Calculated properties

half-Heusler MgLiP by HISS -> calculated bandgap energy Eg from HISS 2.47 eV, calculated HISS minimum direct gap minus fundamental gap 1.34 eV [experiment: band gap 2.3 eV (cubic MgAgAs type (C1b, half-Heusler), powder, 300 K, UV-Vis diffuse reflectance)]
CaBi2S4 (R-3m) by HISS -> calculated bandgap energy Eg from HISS 2.14 eV, calculated HISS minimum direct gap minus fundamental gap 0.00 eV
tetragonal AuCsBr₃ perovskite (I4/mmm, #139) by HISS -> calculated bandgap energy Eg from HISS 0.93 eV, calculated HISS minimum direct gap minus fundamental gap 0.05 eV [experiment: band gap 1.6 eV]
aluminum monophosphide (Cmc2₁, #36) by HISS -> calculated bandgap energy Eg from HISS 3.22 eV, calculated HISS minimum direct gap minus fundamental gap 0.04 eV [experiment: AlP (zinc blende, F-43m): band gap 2.43 eV (298 K)]
caesium cadmium triiodide (R3̄m, #166) by HISS -> calculated bandgap energy Eg from HISS 1.94 eV, calculated HISS minimum direct gap minus fundamental gap 0.00 eV
intermetallic CsRbPt (Pnma, #62) by HISS -> calculated bandgap energy Eg from HISS 2.34 eV, calculated HISS minimum direct gap minus fundamental gap 0.08 eV
diyttrium tritelluride (C2/m, #12) by HISS -> calculated bandgap energy Eg from HISS 0.49 eV, calculated HISS minimum direct gap minus fundamental gap 0.00 eV
potassium uranium oxide KU₂O₆ (I4/mmm, #139) by HISS -> calculated bandgap energy Eg from HISS 4.54 eV, calculated HISS minimum direct gap minus fundamental gap 0.02 eV